Simulation summary

pyrite-type gold diantimonide, at 4 GPa by DFT-PBEsol -> Poisson's ratio (Hill) 0.366, longitudinal wave velocity of the polycrystalline aggregate 3.818 km s⁻¹, transverse sound velocity vt of the polycrystalline aggregate 1.755 km s⁻¹, Debye characteristic temperature from elastic data 204.9 K [experiment: AuSb2 (Pa-3) at ambient pressure: Debye temperature 152 K (from 197Au recoil-free fraction, Mössbauer recoil-free fraction)]
gallium phosphide by PET-OMAD-S (machine-learned potential) -> Poisson's ratio (Hill) 0.259, longitudinal wave velocity of the polycrystalline aggregate 5.771 km s⁻¹, transverse sound velocity vt of the polycrystalline aggregate 3.291 km s⁻¹, Debye characteristic temperature from elastic data 400.5 K [experiment: Poisson's ratio 0.31 (single crystal), longitudinal speed of sound 6.33 km/s, transverse speed of sound 3.75 km/s, Debye temperature 460 K (cubic)]
B1 rubidium iodide by DFT-PBEsol -> Poisson's ratio (Hill) 0.294, longitudinal wave velocity of the polycrystalline aggregate 2.232 km s⁻¹, transverse sound velocity vt of the polycrystalline aggregate 1.206 km s⁻¹, Debye characteristic temperature from elastic data 109.9 K [experiment: Poisson's ratio 0.298 (rock salt, 300 K, Hill average of measured single-crystal constants, ultrasonic pulse), longitudinal speed of sound 2.24 km/s (298 K), transverse speed of sound 1.198 km/s (298 K), Debye temperature 100.8 K (rock salt, from elastic constants)]
zinc blende Si₀.₅Ge₀.₅ by DFT-PBEsol -> Poisson's ratio (Hill) 0.214, empirically estimated Vickers hardness 8.660 GPa, longitudinal wave velocity of the polycrystalline aggregate 6.327 km s⁻¹, transverse sound velocity vt of the polycrystalline aggregate 3.815 km s⁻¹, Debye characteristic temperature from elastic data 453.6 K
altaite (lead telluride), at 2 GPa by DFT-PBEsol -> Poisson's ratio (Hill) 0.266, longitudinal wave velocity of the polycrystalline aggregate 3.291 km s⁻¹, transverse sound velocity vt of the polycrystalline aggregate 1.858 km s⁻¹, Debye characteristic temperature from elastic data 193.6 K [experiment: PbTe (Fm-3m) at ambient pressure: Poisson's ratio 0.28 (300 K, from measured sound speeds, ultrasonic pulse-echo), longitudinal speed of sound 2910 m/s (300 K, ultrasonic pulse-echo), transverse speed of sound 1610 m/s (300 K, ultrasonic pulse-echo); PbTe (cubic, Fm-3m) at ambient pressure: Debye temperature 125 K (single crystal)]
Mg2Si in Fm-3m, -2.4% biaxial strain in the (001) plane by DFT-PBEsol (remark: doubtful) -> Poisson's ratio (Hill) 0.194 [experiment: unstrained Mg2Si (Fm-3m): Poisson's ratio 0.18]
elpasolite InNaCs₂F₆ by DFT-PBEsol -> Poisson's ratio (Hill) 0.281, longitudinal wave velocity of the polycrystalline aggregate 3.650 km s⁻¹, transverse sound velocity vt of the polycrystalline aggregate 2.016 km s⁻¹, Debye characteristic temperature from elastic data 257.8 K
cubic rubidium telluride by DFT-PBEsol -> Poisson's ratio (Hill) 0.306, longitudinal wave velocity of the polycrystalline aggregate 2.479 km s⁻¹, transverse sound velocity vt of the polycrystalline aggregate 1.311 km s⁻¹, Debye characteristic temperature from elastic data 118.4 K
rock salt lanthanum antimonide in Fm3̄m, no. 225 by DFT-r2SCAN -> Poisson's ratio (Hill) 0.253, longitudinal wave velocity of the polycrystalline aggregate 4.022 km s⁻¹, transverse sound velocity vt of the polycrystalline aggregate 2.313 km s⁻¹, Debye characteristic temperature from elastic data 233.0 K [experiment: Debye temperature 190 K (NaCl type, single crystal)]
cubic Ca₃AsCl₃ in Pm3̄m, no. 221 by DFT (LDA) -> Poisson's ratio (Hill) 0.238, longitudinal wave velocity of the polycrystalline aggregate 5.513 km s⁻¹, transverse sound velocity vt of the polycrystalline aggregate 3.233 km s⁻¹, Debye characteristic temperature from elastic data 364.5 K
YCd in Pm-3m by DFT-PBEsol -> Poisson's ratio (Hill) 0.301, longitudinal wave velocity of the polycrystalline aggregate 3.942 km s⁻¹, transverse sound velocity vt of the polycrystalline aggregate 2.103 km s⁻¹, Debye characteristic temperature from elastic data 239.0 K
ScAlN2 in P4/mmm, -1.5% uniaxial strain along [110] by DFT-PBEsol -> Poisson's ratio (Hill) 0.191, longitudinal wave velocity of the polycrystalline aggregate 10.63 km s⁻¹, transverse sound velocity vt of the polycrystalline aggregate 6.573 km s⁻¹, Debye characteristic temperature from elastic data 1007 K
antifluorite lithium selenide, +1.5% isotropic strain within the (001) plane by DFT-PBEsol -> Poisson's ratio (Hill) 0.183, longitudinal wave velocity of the polycrystalline aggregate 4.830 km s⁻¹, transverse sound velocity vt of the polycrystalline aggregate 3.010 km s⁻¹, Debye characteristic temperature from elastic data 377.4 K
B1 rubidium fluoride by DFT (LDA) -> Poisson's ratio (Hill) 0.312, longitudinal wave velocity of the polycrystalline aggregate 3.792 km s⁻¹, transverse sound velocity vt of the polycrystalline aggregate 1.984 km s⁻¹, Debye characteristic temperature from elastic data 241.5 K [experiment: Poisson's ratio 0.299 (rock salt, 295 K, Hill average of single-crystal constants, ultrasonic pulse), longitudinal speed of sound 3.42 km/s (rock salt, polycrystal), transverse speed of sound 1.82 km/s (rock salt, polycrystal), Debye temperature 216 K (NaCl structure, 298 K, from Debye-Waller factors, X-ray/neutron diffraction or Mossbauer)]
pyrite-type PtP2 in Pa-3 by DFT-PBEsol -> Poisson's ratio (Hill) 0.238, longitudinal wave velocity of the polycrystalline aggregate 6.269 km s⁻¹, transverse sound velocity vt of the polycrystalline aggregate 3.677 km s⁻¹, Debye characteristic temperature from elastic data 488.0 K
rock salt barium selenide in Fm3̄m, no. 225 by DFT-PBEsol -> Poisson's ratio (Hill) 0.259, longitudinal wave velocity of the polycrystalline aggregate 3.737 km s⁻¹, transverse sound velocity vt of the polycrystalline aggregate 2.131 km s⁻¹, Debye characteristic temperature from elastic data 215.1 K
rock salt lithium chloride in Fm3̄m, no. 225 by DFT-PBE -> Poisson's ratio (Hill) 0.235, longitudinal wave velocity of the polycrystalline aggregate 5.360 km s⁻¹, transverse sound velocity vt of the polycrystalline aggregate 3.152 km s⁻¹, Debye characteristic temperature from elastic data 404.3 K [experiment: Poisson's ratio 0.217 (rock salt, 300 K, Hill average of single-crystal constants, ultrasonic pulse), longitudinal speed of sound 5.273 km/s (rock salt, 295 K, Hill average of single-crystal constants, ultrasonic pulse), transverse speed of sound 3.058 km/s (NaCl structure, polycrystal, derived from elastic constants and density, VRH average), Debye temperature 422 K (calorimetric, low-temperature limit)]
indium phosphide, uniaxial strain ε = -1.2% along [111] by DFT-PBEsol -> Poisson's ratio (Hill) 0.298, longitudinal wave velocity of the polycrystalline aggregate 4.816 km s⁻¹, transverse sound velocity vt of the polycrystalline aggregate 2.584 km s⁻¹, Debye characteristic temperature from elastic data 292.8 K [experiment: InP (zincblende, F-43m): Poisson's ratio 0.369 (single crystal, 300 K, stress and transverse strain within {111} plane, from measured elastic constants, ultrasonic wave velocities); unstrained InP (sphalerite, F-43m): Debye temperature 412 K (140 K, calorimetric, from heat capacity at the stated temperature); unstrained InP (zincblende, F-43m): longitudinal speed of sound 5.13 km/s (300 K), transverse speed of sound 3.103 km/s (300 K, one of two shear modes)]
KI in Fm-3m by DFT-PBE -> Poisson's ratio (Hill) 0.274, longitudinal wave velocity of the polycrystalline aggregate 2.474 km s⁻¹, transverse sound velocity vt of the polycrystalline aggregate 1.380 km s⁻¹, Debye characteristic temperature from elastic data 127.3 K [experiment: Poisson's ratio 0.288 (rock salt, single crystal, 298 K, Hill average of single-crystal constants, ultrasonic pulse), longitudinal speed of sound 2.623 km/s, transverse speed of sound 1.382 km/s (rock salt, single crystal, 295 K, Hill average of single-crystal constants, ultrasonic pulse), Debye temperature 132 K (cubic)]
tetragonal B₂NP in I4̄2d, no. 122, +1.5% isotropic strain within the (110) plane by DFT-PBEsol -> Poisson's ratio (Hill) 0.131, longitudinal wave velocity of the polycrystalline aggregate 12.64 km s⁻¹, transverse sound velocity vt of the polycrystalline aggregate 8.237 km s⁻¹, Debye characteristic temperature from elastic data 1306 K
rock salt zinc oxide by DFT-PBE -> Poisson's ratio (Hill) 0.336, longitudinal wave velocity of the polycrystalline aggregate 6.133 km s⁻¹, transverse sound velocity vt of the polycrystalline aggregate 3.050 km s⁻¹, Debye characteristic temperature from elastic data 470.8 K [experiment: ZnO (P63mc): Poisson's ratio 0.345 (isotropic average of measured elastic constants); ZnO (wurtzite, P63mc): transverse speed of sound 2.833 km/s (single crystal, 293 K, Hill average from single-crystal constants, ultrasonic pulse), Debye temperature 416 K (extrapolated to 0 K); ZnO (zincite, P63mc): longitudinal speed of sound 6.4 km/s]
lithium fluoride by DFT-PBE -> Poisson's ratio (Hill) 0.218, longitudinal wave velocity of the polycrystalline aggregate 7.111 km s⁻¹, transverse sound velocity vt of the polycrystalline aggregate 4.270 km s⁻¹, Debye characteristic temperature from elastic data 691.9 K [experiment: Poisson's ratio 0.23 (polycrystal, 298 K), longitudinal speed of sound 7.149 km/s (NaCl structure, polycrystal, derived from elastic constants and density, VRH average), transverse speed of sound 4.29 km/s (298 K), Debye temperature 740 K (0 K, calorimetric, low-temperature heat capacity)]
rock salt scandium nitride in Fm3̄m, no. 225 by DFT-PBEsol -> Poisson's ratio (Hill) 0.191, longitudinal wave velocity of the polycrystalline aggregate 9.979 km s⁻¹, transverse sound velocity vt of the polycrystalline aggregate 6.165 km s⁻¹, Debye characteristic temperature from elastic data 905.2 K [experiment: Debye temperature 721 K]
cubic ZnCsCl₃ in Pm3̄m, no. 221 by DFT-PBEsol -> Poisson's ratio (Hill) 0.274, longitudinal wave velocity of the polycrystalline aggregate 4.135 km s⁻¹, transverse sound velocity vt of the polycrystalline aggregate 2.306 km s⁻¹, Debye characteristic temperature from elastic data 263.7 K